Computed values

r²SCAN run on InSb₂Se₄Br [C2/m] finished: a-axis length = 21.327 Å, cell parameter along the b axis = 4.020 Å, c-axis length = 12.341 Å, lattice angle β = 119.34 ° [experiment: a = 20.772, b = 4.002, c = 11.939 Å (293 K, X-ray diffraction, on the paper's own axes)]
revPBE run on honeycomb Li₂IrO₃ finished: a-axis length = 5.383 Å, cell parameter along the b axis = 8.557 Å, c-axis length = 5.292 Å, lattice angle β = 110.77 ° [experiment: a = 5.175, b = 8.936, c = 5.119 Å (single crystal, 295 K, single-crystal X-ray diffraction, on the paper's own axes)]
r²SCAN0 run on Sm₄GaSbS₉ [Aea2] finished: a-axis length = 13.658 Å, cell parameter along the b axis = 14.061 Å, c-axis length = 14.302 Å [experiment: a = 13.64, b = 13.983, c = 14.166 Å (293 K, diffraction, on the paper's own axes)]
vdW-DF2 run on LiSrAlF₆ [P3̄1c] finished: a-axis length = 5.172 Å, c-axis length = 10.414 Å [experiment: a = 5.084, c = 10.21 Å (LiCaAlF6 type)]
HSE06 run on demicheleite-(Cl) (BiSCl) [Pnma] finished: a-axis length = 7.815 Å, cell parameter along the b axis = 3.991 Å, c-axis length = 10.888 Å [experiment: a = 7.75, b = 3.994, c = 9.976 Å (powder X-ray diffraction, on the paper's own axes)]
revTPSS run on alpha-Bi₂O₃ finished: a-axis length = 5.894 Å, cell parameter along the b axis = 8.101 Å, c-axis length = 7.453 Å, lattice angle β = 112.41 ° [experiment: a = 5.849, b = 8.166, c = 7.51 Å (monoclinic alpha, P21/c setting, on the paper's own axes)]
AM05 run on chalcopyrite CuAlSe₂ finished: a-axis length = 5.572 Å, c-axis length = 11.044 Å [experiment: a = 5.617, c = 10.92 Å (chalcopyrite, 298 K)]
r²SCAN+D4 run on half-Heusler HfCoSb [F4̄3m] finished: a-axis length = 6.015 Å [experiment: a = 6.04 Å]
BLYP run on chalcopyrite ZnGeP₂ [I4̄2d] finished: a-axis length = 5.601 Å, c-axis length = 11.053 Å [experiment: a = 5.463, c = 10.74 Å (chalcopyrite, 298 K)]
revPBE run on K₂WO₄ [C2/m] finished: a-axis length = 12.795 Å, cell parameter along the b axis = 6.435 Å, c-axis length = 7.857 Å, lattice angle β = 116.18 ° [experiment: a = 12.39, b = 6.105, c = 7.56 Å (crystal structure determination, on the paper's own axes)]
r²SCAN run on monoclinic CuF2 [P21/c] finished: a-axis length = 3.326 Å, cell parameter along the b axis = 4.534 Å, lattice angle β = 120.56 ° [experiment: a = 3.302, b = 4.56, c = 5.352 Å (295 K, powder X-ray diffraction, on the paper's own axes)]
BLYP run on orthorhombic SiP [Cmc2₁] (remark: it relaxed far from the starting structure) finished: a-axis length = 3.597 Å, cell parameter along the b axis = 21.015 Å, c-axis length = 22.933 Å [experiment: a = 3.526, b = 20.563, c = 13.666 Å (single crystal, 293 K, single-crystal X-ray diffraction, on the paper's own axes)]
BEEF-vdW run on corundum-type Mg₄Ta₂O₉ finished: a-axis length = 5.223 Å, c-axis length = 14.223 Å [experiment: a = 5.17, c = 14.143 Å (Nb2Mn4O9 type)]
PBE run on PbCrO₄ [P2₁/c] finished: a-axis length = 6.912 Å, cell parameter along the b axis = 7.632 Å, c-axis length = 8.840 Å, lattice angle β = 126.56 ° [experiment: b = 7.41, c = 6.779 Å (monazite-type monoclinic, 300 K, P21/n setting, powder XRD, on the paper's own axes)]
vdW-DF2 run on ThOS [P4/nmm] finished: a-axis length = 4.066 Å, c-axis length = 6.962 Å [experiment: a = 3.95, c = 6.74 Å]
HSEsol run on hexagonal ErSi₂ finished: a-axis length = 4.023 Å, c-axis length = 3.852 Å [experiment: a = 3.78 Å (hexagonal)]